Crystal, Symmetry, Method, Remark, Result, experiment
zincblende BePo, -, r2SCAN+rVV10, -, "aa component of the lattice thermal conductivity tensor at 300 K (BTE with r2SCAN force constants) 53.77 W m⁻¹ K⁻¹; κ_ph(300 K) parallel to b from the Peierls–Boltzmann equation at the r²SCAN level 53.77 W m⁻¹ K⁻¹; lattice contribution to the c-axis thermal conductivity at 300 K from Boltzmann transport theory at the r2SCAN level 53.77 W m⁻¹ K⁻¹; Λ at κ_cum/κ_L = 0.5 (r2SCAN phonon BTE, 300 K) 165.9 nm; r2SCAN-BTE orientationally averaged lattice thermal conductivity at 300 K in the isotopically pure limit 53.77 W m⁻¹ K⁻¹; Γ_4ph/Γ_total of heat-carrying phonons at 300 K (r2SCAN, BTE) 13.3 %", -
Sc(TeO3)F, Pnna, r2SCAN meta-GGA, -, "aa component of the lattice thermal conductivity tensor at 300 K (BTE with r2SCAN force constants) 2.51 W m⁻¹ K⁻¹; κ_ph(300 K) parallel to b from the Peierls–Boltzmann equation at the r²SCAN level 1.94 W m⁻¹ K⁻¹; lattice contribution to the c-axis thermal conductivity at 300 K from Boltzmann transport theory at the r2SCAN level 2.89 W m⁻¹ K⁻¹; Λ at κ_cum/κ_L = 0.5 (r2SCAN phonon BTE, 300 K) 7.6 nm; r2SCAN-BTE orientationally averaged lattice thermal conductivity at 300 K in the isotopically pure limit 2.48 W m⁻¹ K⁻¹; Γ_4ph/Γ_total of heat-carrying phonons at 300 K (r2SCAN, BTE) 11.2 %", -
triclinic As1 Se1 Si1, P-1, r2SCAN+rVV10, -, "aa component of the lattice thermal conductivity tensor at 300 K (BTE with r2SCAN force constants) 5.11 W m⁻¹ K⁻¹; κ_ph(300 K) parallel to b from the Peierls–Boltzmann equation at the r²SCAN level 13.27 W m⁻¹ K⁻¹; lattice contribution to the c-axis thermal conductivity at 300 K from Boltzmann transport theory at the r2SCAN level 3.27 W m⁻¹ K⁻¹; Λ at κ_cum/κ_L = 0.5 (r2SCAN phonon BTE, 300 K) 40.8 nm; r2SCAN-BTE orientationally averaged lattice thermal conductivity at 300 K in the isotopically pure limit 6.65 W m⁻¹ K⁻¹; Γ_4ph/Γ_total of heat-carrying phonons at 300 K (r2SCAN, BTE) 9.8 %", -
CdI2-type PtSe2, -, r2SCAN+rVV10, without scattering by electrons, aa component of the lattice thermal conductivity tensor at 300 K (BTE with r2SCAN force constants) 54.08 W m⁻¹ K⁻¹; κ_ph(300 K) parallel to b from the Peierls–Boltzmann equation at the r²SCAN level 54.08 W m⁻¹ K⁻¹; lattice contribution to the c-axis thermal conductivity at 300 K from Boltzmann transport theory at the r2SCAN level 3.02 W m⁻¹ K⁻¹; r2SCAN-BTE orientationally averaged lattice thermal conductivity at 300 K in the isotopically pure limit 39.29 W m⁻¹ K⁻¹; largest principal value of the r2SCAN BTE lattice thermal conductivity tensor at 300 K 54.08 W m⁻¹ K⁻¹, "thermal conductivity 38.9 W/(m K) (in the basal plane, 42 nm thick flake, from Eg mode, optothermal Raman), thermal conductivity 4.6 W/(m K) (give or take 0.7, along c, at room temperature, by frequency-domain thermoreflectance, on a bulk crystal)"
tetragonal Ag1 In1 Te4 Zn2, I-42m, r2SCAN meta-GGA, -, "aa component of the lattice thermal conductivity tensor at 300 K (BTE with r2SCAN force constants) 3.85 W m⁻¹ K⁻¹; κ_ph(300 K) parallel to b from the Peierls–Boltzmann equation at the r²SCAN level 3.85 W m⁻¹ K⁻¹; lattice contribution to the c-axis thermal conductivity at 300 K from Boltzmann transport theory at the r2SCAN level 3.61 W m⁻¹ K⁻¹; Λ at κ_cum/κ_L = 0.5 (r2SCAN phonon BTE, 300 K) 107.5 nm; r2SCAN-BTE orientationally averaged lattice thermal conductivity at 300 K in the isotopically pure limit 3.80 W m⁻¹ K⁻¹; Γ_4ph/Γ_total of heat-carrying phonons at 300 K (r2SCAN, BTE) 21.5 %", -
MgTeO4, P2/c, r2SCAN meta-GGA, -, "aa component of the lattice thermal conductivity tensor at 300 K (BTE with r2SCAN force constants) 11.57 W m⁻¹ K⁻¹; κ_ph(300 K) parallel to b from the Peierls–Boltzmann equation at the r²SCAN level 10.31 W m⁻¹ K⁻¹; lattice contribution to the c-axis thermal conductivity at 300 K from Boltzmann transport theory at the r2SCAN level 15.72 W m⁻¹ K⁻¹; Λ at κ_cum/κ_L = 0.5 (r2SCAN phonon BTE, 300 K) 58.8 nm; r2SCAN-BTE orientationally averaged lattice thermal conductivity at 300 K in the isotopically pure limit 12.91 W m⁻¹ K⁻¹; Γ_4ph/Γ_total of heat-carrying phonons at 300 K (r2SCAN, BTE) 3.0 %", -
CaZnO2, Pna21, r2SCAN meta-GGA, -, "aa component of the lattice thermal conductivity tensor at 300 K (BTE with r2SCAN force constants) 5.58 W m⁻¹ K⁻¹; κ_ph(300 K) parallel to b from the Peierls–Boltzmann equation at the r²SCAN level 6.30 W m⁻¹ K⁻¹; lattice contribution to the c-axis thermal conductivity at 300 K from Boltzmann transport theory at the r2SCAN level 7.66 W m⁻¹ K⁻¹; Λ at κ_cum/κ_L = 0.5 (r2SCAN phonon BTE, 300 K) 15.8 nm; r2SCAN-BTE orientationally averaged lattice thermal conductivity at 300 K in the isotopically pure limit 6.62 W m⁻¹ K⁻¹; Γ_4ph/Γ_total of heat-carrying phonons at 300 K (r2SCAN, BTE) 11.9 %", -
hexagonal Ga1 Mn1 S7 Sm3, P63, r2SCAN meta-GGA, without scattering by spins, aa component of the lattice thermal conductivity tensor at 300 K (BTE with r2SCAN force constants) 1.51 W m⁻¹ K⁻¹; κ_ph(300 K) parallel to b from the Peierls–Boltzmann equation at the r²SCAN level 1.51 W m⁻¹ K⁻¹; lattice contribution to the c-axis thermal conductivity at 300 K from Boltzmann transport theory at the r2SCAN level 2.39 W m⁻¹ K⁻¹; r2SCAN-BTE orientationally averaged lattice thermal conductivity at 300 K in the isotopically pure limit 1.83 W m⁻¹ K⁻¹; largest principal value of the r2SCAN BTE lattice thermal conductivity tensor at 300 K 2.39 W m⁻¹ K⁻¹, -
perovskite RbUO3, -, r2SCAN+rVV10, without scattering by spins, aa component of the lattice thermal conductivity tensor at 300 K (BTE with r2SCAN force constants) 9.47 W m⁻¹ K⁻¹; κ_ph(300 K) parallel to b from the Peierls–Boltzmann equation at the r²SCAN level 9.47 W m⁻¹ K⁻¹; lattice contribution to the c-axis thermal conductivity at 300 K from Boltzmann transport theory at the r2SCAN level 9.47 W m⁻¹ K⁻¹; r2SCAN-BTE orientationally averaged lattice thermal conductivity at 300 K in the isotopically pure limit 9.52 W m⁻¹ K⁻¹; largest principal value of the r2SCAN BTE lattice thermal conductivity tensor at 300 K 9.47 W m⁻¹ K⁻¹, -
orthorhombic Al4 As2 O9, Pbam, r2SCAN meta-GGA, -, "aa component of the lattice thermal conductivity tensor at 300 K (BTE with r2SCAN force constants) 12.68 W m⁻¹ K⁻¹; κ_ph(300 K) parallel to b from the Peierls–Boltzmann equation at the r²SCAN level 16.04 W m⁻¹ K⁻¹; lattice contribution to the c-axis thermal conductivity at 300 K from Boltzmann transport theory at the r2SCAN level 21.44 W m⁻¹ K⁻¹; Λ at κ_cum/κ_L = 0.5 (r2SCAN phonon BTE, 300 K) 105.4 nm; r2SCAN-BTE orientationally averaged lattice thermal conductivity at 300 K in the isotopically pure limit 16.78 W m⁻¹ K⁻¹; Γ_4ph/Γ_total of heat-carrying phonons at 300 K (r2SCAN, BTE) 3.0 %", -
trigonal In2 S5 Sr2, P-3m1, r2SCAN+rVV10, -, "aa component of the lattice thermal conductivity tensor at 300 K (BTE with r2SCAN force constants) 7.15 W m⁻¹ K⁻¹; κ_ph(300 K) parallel to b from the Peierls–Boltzmann equation at the r²SCAN level 7.15 W m⁻¹ K⁻¹; lattice contribution to the c-axis thermal conductivity at 300 K from Boltzmann transport theory at the r2SCAN level 1.69 W m⁻¹ K⁻¹; Λ at κ_cum/κ_L = 0.5 (r2SCAN phonon BTE, 300 K) 28.2 nm; r2SCAN-BTE orientationally averaged lattice thermal conductivity at 300 K in the isotopically pure limit 5.35 W m⁻¹ K⁻¹; Γ_4ph/Γ_total of heat-carrying phonons at 300 K (r2SCAN, BTE) 11.7 %", -
Pb2YSbO6, C2/c, r2SCAN meta-GGA, -, "aa component of the lattice thermal conductivity tensor at 300 K (BTE with r2SCAN force constants) 1.41 W m⁻¹ K⁻¹; κ_ph(300 K) parallel to b from the Peierls–Boltzmann equation at the r²SCAN level 1.26 W m⁻¹ K⁻¹; lattice contribution to the c-axis thermal conductivity at 300 K from Boltzmann transport theory at the r2SCAN level 1.53 W m⁻¹ K⁻¹; Λ at κ_cum/κ_L = 0.5 (r2SCAN phonon BTE, 300 K) 10.5 nm; r2SCAN-BTE orientationally averaged lattice thermal conductivity at 300 K in the isotopically pure limit 1.41 W m⁻¹ K⁻¹; Γ_4ph/Γ_total of heat-carrying phonons at 300 K (r2SCAN, BTE) 14.3 %", -
orthorhombic Mg2 O1 Se1, Pmmn, r2SCAN meta-GGA, -, "aa component of the lattice thermal conductivity tensor at 300 K (BTE with r2SCAN force constants) 6.46 W m⁻¹ K⁻¹; κ_ph(300 K) parallel to b from the Peierls–Boltzmann equation at the r²SCAN level 11.10 W m⁻¹ K⁻¹; lattice contribution to the c-axis thermal conductivity at 300 K from Boltzmann transport theory at the r2SCAN level 5.61 W m⁻¹ K⁻¹; Λ at κ_cum/κ_L = 0.5 (r2SCAN phonon BTE, 300 K) 15.3 nm; r2SCAN-BTE orientationally averaged lattice thermal conductivity at 300 K in the isotopically pure limit 7.96 W m⁻¹ K⁻¹; Γ_4ph/Γ_total of heat-carrying phonons at 300 K (r2SCAN, BTE) 8.6 %", -
Mg2Cd3SeS4, I-4m2, r2SCAN meta-GGA, -, "aa component of the lattice thermal conductivity tensor at 300 K (BTE with r2SCAN force constants) 8.60 W m⁻¹ K⁻¹; κ_ph(300 K) parallel to b from the Peierls–Boltzmann equation at the r²SCAN level 8.60 W m⁻¹ K⁻¹; lattice contribution to the c-axis thermal conductivity at 300 K from Boltzmann transport theory at the r2SCAN level 5.21 W m⁻¹ K⁻¹; Λ at κ_cum/κ_L = 0.5 (r2SCAN phonon BTE, 300 K) 69.4 nm; r2SCAN-BTE orientationally averaged lattice thermal conductivity at 300 K in the isotopically pure limit 7.72 W m⁻¹ K⁻¹; Γ_4ph/Γ_total of heat-carrying phonons at 300 K (r2SCAN, BTE) 17.6 %", -
rhombohedral In1 P1 S1 Zn1, R3m, r2SCAN meta-GGA, -, "aa component of the lattice thermal conductivity tensor at 300 K (BTE with r2SCAN force constants) 12.41 W m⁻¹ K⁻¹; κ_ph(300 K) parallel to b from the Peierls–Boltzmann equation at the r²SCAN level 12.41 W m⁻¹ K⁻¹; lattice contribution to the c-axis thermal conductivity at 300 K from Boltzmann transport theory at the r2SCAN level 15.18 W m⁻¹ K⁻¹; Λ at κ_cum/κ_L = 0.5 (r2SCAN phonon BTE, 300 K) 168.4 nm; r2SCAN-BTE orientationally averaged lattice thermal conductivity at 300 K in the isotopically pure limit 13.53 W m⁻¹ K⁻¹; Γ_4ph/Γ_total of heat-carrying phonons at 300 K (r2SCAN, BTE) 14.6 %", -
CuIn5Se8, P-42m, r2SCAN meta-GGA, -, "aa component of the lattice thermal conductivity tensor at 300 K (BTE with r2SCAN force constants) 3.72 W m⁻¹ K⁻¹; κ_ph(300 K) parallel to b from the Peierls–Boltzmann equation at the r²SCAN level 3.72 W m⁻¹ K⁻¹; lattice contribution to the c-axis thermal conductivity at 300 K from Boltzmann transport theory at the r2SCAN level 3.26 W m⁻¹ K⁻¹; Λ at κ_cum/κ_L = 0.5 (r2SCAN phonon BTE, 300 K) 75.1 nm; r2SCAN-BTE orientationally averaged lattice thermal conductivity at 300 K in the isotopically pure limit 3.61 W m⁻¹ K⁻¹; Γ_4ph/Γ_total of heat-carrying phonons at 300 K (r2SCAN, BTE) 15.7 %", -
tetragonal Al1 B1 Cu2 S4, I-4, r2SCAN meta-GGA, -, "aa component of the lattice thermal conductivity tensor at 300 K (BTE with r2SCAN force constants) 6.73 W m⁻¹ K⁻¹; κ_ph(300 K) parallel to b from the Peierls–Boltzmann equation at the r²SCAN level 6.73 W m⁻¹ K⁻¹; lattice contribution to the c-axis thermal conductivity at 300 K from Boltzmann transport theory at the r2SCAN level 8.03 W m⁻¹ K⁻¹; Λ at κ_cum/κ_L = 0.5 (r2SCAN phonon BTE, 300 K) 180.1 nm; r2SCAN-BTE orientationally averaged lattice thermal conductivity at 300 K in the isotopically pure limit 7.22 W m⁻¹ K⁻¹; Γ_4ph/Γ_total of heat-carrying phonons at 300 K (r2SCAN, BTE) 9.4 %", -
tetragonal Al1 Ga1 P2, P-4m2, r2SCAN meta-GGA, -, "aa component of the lattice thermal conductivity tensor at 300 K (BTE with r2SCAN force constants) 57.28 W m⁻¹ K⁻¹; κ_ph(300 K) parallel to b from the Peierls–Boltzmann equation at the r²SCAN level 57.28 W m⁻¹ K⁻¹; lattice contribution to the c-axis thermal conductivity at 300 K from Boltzmann transport theory at the r2SCAN level 43.36 W m⁻¹ K⁻¹; Λ at κ_cum/κ_L = 0.5 (r2SCAN phonon BTE, 300 K) 326.4 nm; r2SCAN-BTE orientationally averaged lattice thermal conductivity at 300 K in the isotopically pure limit 54.12 W m⁻¹ K⁻¹; Γ_4ph/Γ_total of heat-carrying phonons at 300 K (r2SCAN, BTE) 5.7 %", -
CaZn2P2, P-3m1, r2SCAN+rVV10, -, "aa component of the lattice thermal conductivity tensor at 300 K (BTE with r2SCAN force constants) 7.99 W m⁻¹ K⁻¹; κ_ph(300 K) parallel to b from the Peierls–Boltzmann equation at the r²SCAN level 7.99 W m⁻¹ K⁻¹; lattice contribution to the c-axis thermal conductivity at 300 K from Boltzmann transport theory at the r2SCAN level 5.30 W m⁻¹ K⁻¹; Λ at κ_cum/κ_L = 0.5 (r2SCAN phonon BTE, 300 K) 53.6 nm; r2SCAN-BTE orientationally averaged lattice thermal conductivity at 300 K in the isotopically pure limit 7.33 W m⁻¹ K⁻¹; Γ_4ph/Γ_total of heat-carrying phonons at 300 K (r2SCAN, BTE) 7.1 %", "thermal conductivity 3.3 W/(m K) (295 K, experimental lattice thermal conductivity)"
SrGa2Te4, Cccm, r2SCAN+rVV10, -, "aa component of the lattice thermal conductivity tensor at 300 K (BTE with r2SCAN force constants) 2.71 W m⁻¹ K⁻¹; κ_ph(300 K) parallel to b from the Peierls–Boltzmann equation at the r²SCAN level 1.43 W m⁻¹ K⁻¹; lattice contribution to the c-axis thermal conductivity at 300 K from Boltzmann transport theory at the r2SCAN level 1.45 W m⁻¹ K⁻¹; Λ at κ_cum/κ_L = 0.5 (r2SCAN phonon BTE, 300 K) 27.0 nm; r2SCAN-BTE orientationally averaged lattice thermal conductivity at 300 K in the isotopically pure limit 1.89 W m⁻¹ K⁻¹; Γ_4ph/Γ_total of heat-carrying phonons at 300 K (r2SCAN, BTE) 7.8 %", -
monoclinic Ag3 P11, Cm, r2SCAN meta-GGA, -, "aa component of the lattice thermal conductivity tensor at 300 K (BTE with r2SCAN force constants) 2.25 W m⁻¹ K⁻¹; κ_ph(300 K) parallel to b from the Peierls–Boltzmann equation at the r²SCAN level 2.01 W m⁻¹ K⁻¹; lattice contribution to the c-axis thermal conductivity at 300 K from Boltzmann transport theory at the r2SCAN level 1.77 W m⁻¹ K⁻¹; Λ at κ_cum/κ_L = 0.5 (r2SCAN phonon BTE, 300 K) 91.0 nm; r2SCAN-BTE orientationally averaged lattice thermal conductivity at 300 K in the isotopically pure limit 1.98 W m⁻¹ K⁻¹; Γ_4ph/Γ_total of heat-carrying phonons at 300 K (r2SCAN, BTE) 7.7 %", -
tetragonal In2 Te8 Zn5, I-4m2, r2SCAN+rVV10, -, "aa component of the lattice thermal conductivity tensor at 300 K (BTE with r2SCAN force constants) 4.58 W m⁻¹ K⁻¹; κ_ph(300 K) parallel to b from the Peierls–Boltzmann equation at the r²SCAN level 4.58 W m⁻¹ K⁻¹; lattice contribution to the c-axis thermal conductivity at 300 K from Boltzmann transport theory at the r2SCAN level 4.50 W m⁻¹ K⁻¹; Λ at κ_cum/κ_L = 0.5 (r2SCAN phonon BTE, 300 K) 79.8 nm; r2SCAN-BTE orientationally averaged lattice thermal conductivity at 300 K in the isotopically pure limit 4.64 W m⁻¹ K⁻¹; Γ_4ph/Γ_total of heat-carrying phonons at 300 K (r2SCAN, BTE) 13.8 %", -
MgS, F-43m, r2SCAN meta-GGA, -, "aa component of the lattice thermal conductivity tensor at 300 K (BTE with r2SCAN force constants) 43.36 W m⁻¹ K⁻¹; κ_ph(300 K) parallel to b from the Peierls–Boltzmann equation at the r²SCAN level 43.36 W m⁻¹ K⁻¹; lattice contribution to the c-axis thermal conductivity at 300 K from Boltzmann transport theory at the r2SCAN level 43.36 W m⁻¹ K⁻¹; Λ at κ_cum/κ_L = 0.5 (r2SCAN phonon BTE, 300 K) 66.2 nm; r2SCAN-BTE orientationally averaged lattice thermal conductivity at 300 K in the isotopically pure limit 46.05 W m⁻¹ K⁻¹; Γ_4ph/Γ_total of heat-carrying phonons at 300 K (r2SCAN, BTE) 11.7 %", -
trigonal Ca1 Ir2 P2, P3221, r2SCAN+rVV10, -, "aa component of the lattice thermal conductivity tensor at 300 K (BTE with r2SCAN force constants) 4.10 W m⁻¹ K⁻¹; κ_ph(300 K) parallel to b from the Peierls–Boltzmann equation at the r²SCAN level 4.10 W m⁻¹ K⁻¹; lattice contribution to the c-axis thermal conductivity at 300 K from Boltzmann transport theory at the r2SCAN level 6.75 W m⁻¹ K⁻¹; Λ at κ_cum/κ_L = 0.5 (r2SCAN phonon BTE, 300 K) 54.1 nm; r2SCAN-BTE orientationally averaged lattice thermal conductivity at 300 K in the isotopically pure limit 5.01 W m⁻¹ K⁻¹; Γ_4ph/Γ_total of heat-carrying phonons at 300 K (r2SCAN, BTE) 2.7 %", -
monoclinic O4 Sc1 Y1, Cm, r2SCAN meta-GGA, -, "aa component of the lattice thermal conductivity tensor at 300 K (BTE with r2SCAN force constants) 13.72 W m⁻¹ K⁻¹; κ_ph(300 K) parallel to b from the Peierls–Boltzmann equation at the r²SCAN level 12.19 W m⁻¹ K⁻¹; lattice contribution to the c-axis thermal conductivity at 300 K from Boltzmann transport theory at the r2SCAN level 11.18 W m⁻¹ K⁻¹; Λ at κ_cum/κ_L = 0.5 (r2SCAN phonon BTE, 300 K) 35.4 nm; r2SCAN-BTE orientationally averaged lattice thermal conductivity at 300 K in the isotopically pure limit 12.35 W m⁻¹ K⁻¹; Γ_4ph/Γ_total of heat-carrying phonons at 300 K (r2SCAN, BTE) 3.5 %", -
CaSeO4, Pbcn, r2SCAN meta-GGA, -, "aa component of the lattice thermal conductivity tensor at 300 K (BTE with r2SCAN force constants) 4.94 W m⁻¹ K⁻¹; κ_ph(300 K) parallel to b from the Peierls–Boltzmann equation at the r²SCAN level 2.42 W m⁻¹ K⁻¹; lattice contribution to the c-axis thermal conductivity at 300 K from Boltzmann transport theory at the r2SCAN level 6.35 W m⁻¹ K⁻¹; Λ at κ_cum/κ_L = 0.5 (r2SCAN phonon BTE, 300 K) 20.3 nm; r2SCAN-BTE orientationally averaged lattice thermal conductivity at 300 K in the isotopically pure limit 4.63 W m⁻¹ K⁻¹; Γ_4ph/Γ_total of heat-carrying phonons at 300 K (r2SCAN, BTE) 4.0 %", -
rhombohedral Al3 Cr1 Mg2 S8, R-3m, r2SCAN meta-GGA, without scattering by spins, aa component of the lattice thermal conductivity tensor at 300 K (BTE with r2SCAN force constants) 11.52 W m⁻¹ K⁻¹; κ_ph(300 K) parallel to b from the Peierls–Boltzmann equation at the r²SCAN level 11.52 W m⁻¹ K⁻¹; lattice contribution to the c-axis thermal conductivity at 300 K from Boltzmann transport theory at the r2SCAN level 13.77 W m⁻¹ K⁻¹; r2SCAN-BTE orientationally averaged lattice thermal conductivity at 300 K in the isotopically pure limit 12.39 W m⁻¹ K⁻¹; largest principal value of the r2SCAN BTE lattice thermal conductivity tensor at 300 K 13.77 W m⁻¹ K⁻¹, -
trigonal Be1 Ca1 O2, P3121, r2SCAN meta-GGA, -, "aa component of the lattice thermal conductivity tensor at 300 K (BTE with r2SCAN force constants) 8.72 W m⁻¹ K⁻¹; κ_ph(300 K) parallel to b from the Peierls–Boltzmann equation at the r²SCAN level 8.72 W m⁻¹ K⁻¹; lattice contribution to the c-axis thermal conductivity at 300 K from Boltzmann transport theory at the r2SCAN level 10.54 W m⁻¹ K⁻¹; Λ at κ_cum/κ_L = 0.5 (r2SCAN phonon BTE, 300 K) 47.1 nm; r2SCAN-BTE orientationally averaged lattice thermal conductivity at 300 K in the isotopically pure limit 9.40 W m⁻¹ K⁻¹; Γ_4ph/Γ_total of heat-carrying phonons at 300 K (r2SCAN, BTE) 4.2 %", -
trigonal Ge1 O6 Sr1 Te1, P312, r2SCAN meta-GGA, -, "aa component of the lattice thermal conductivity tensor at 300 K (BTE with r2SCAN force constants) 12.30 W m⁻¹ K⁻¹; κ_ph(300 K) parallel to b from the Peierls–Boltzmann equation at the r²SCAN level 12.30 W m⁻¹ K⁻¹; lattice contribution to the c-axis thermal conductivity at 300 K from Boltzmann transport theory at the r2SCAN level 5.68 W m⁻¹ K⁻¹; Λ at κ_cum/κ_L = 0.5 (r2SCAN phonon BTE, 300 K) 35.0 nm; r2SCAN-BTE orientationally averaged lattice thermal conductivity at 300 K in the isotopically pure limit 10.27 W m⁻¹ K⁻¹; Γ_4ph/Γ_total of heat-carrying phonons at 300 K (r2SCAN, BTE) 5.1 %", -
monoclinic Ag2 Mg1 S3 Se1 Si1, Cm, r2SCAN meta-GGA, -, "aa component of the lattice thermal conductivity tensor at 300 K (BTE with r2SCAN force constants) 0.83 W m⁻¹ K⁻¹; κ_ph(300 K) parallel to b from the Peierls–Boltzmann equation at the r²SCAN level 1.14 W m⁻¹ K⁻¹; lattice contribution to the c-axis thermal conductivity at 300 K from Boltzmann transport theory at the r2SCAN level 0.75 W m⁻¹ K⁻¹; Λ at κ_cum/κ_L = 0.5 (r2SCAN phonon BTE, 300 K) 3.9 nm; r2SCAN-BTE orientationally averaged lattice thermal conductivity at 300 K in the isotopically pure limit 0.89 W m⁻¹ K⁻¹; Γ_4ph/Γ_total of heat-carrying phonons at 300 K (r2SCAN, BTE) 24.1 %", -
trigonal Br1 Ca6 I2 N3, P-3m1, r2SCAN meta-GGA, -, "aa component of the lattice thermal conductivity tensor at 300 K (BTE with r2SCAN force constants) 4.83 W m⁻¹ K⁻¹; κ_ph(300 K) parallel to b from the Peierls–Boltzmann equation at the r²SCAN level 4.83 W m⁻¹ K⁻¹; lattice contribution to the c-axis thermal conductivity at 300 K from Boltzmann transport theory at the r2SCAN level 2.24 W m⁻¹ K⁻¹; Λ at κ_cum/κ_L = 0.5 (r2SCAN phonon BTE, 300 K) 12.3 nm; r2SCAN-BTE orientationally averaged lattice thermal conductivity at 300 K in the isotopically pure limit 3.99 W m⁻¹ K⁻¹; Γ_4ph/Γ_total of heat-carrying phonons at 300 K (r2SCAN, BTE) 7.8 %", -
calcite LuBO3, R-3c, r2SCAN meta-GGA, -, "aa component of the lattice thermal conductivity tensor at 300 K (BTE with r2SCAN force constants) 8.58 W m⁻¹ K⁻¹; κ_ph(300 K) parallel to b from the Peierls–Boltzmann equation at the r²SCAN level 8.58 W m⁻¹ K⁻¹; lattice contribution to the c-axis thermal conductivity at 300 K from Boltzmann transport theory at the r2SCAN level 9.43 W m⁻¹ K⁻¹; Λ at κ_cum/κ_L = 0.5 (r2SCAN phonon BTE, 300 K) 52.0 nm; r2SCAN-BTE orientationally averaged lattice thermal conductivity at 300 K in the isotopically pure limit 8.99 W m⁻¹ K⁻¹; Γ_4ph/Γ_total of heat-carrying phonons at 300 K (r2SCAN, BTE) 5.0 %", -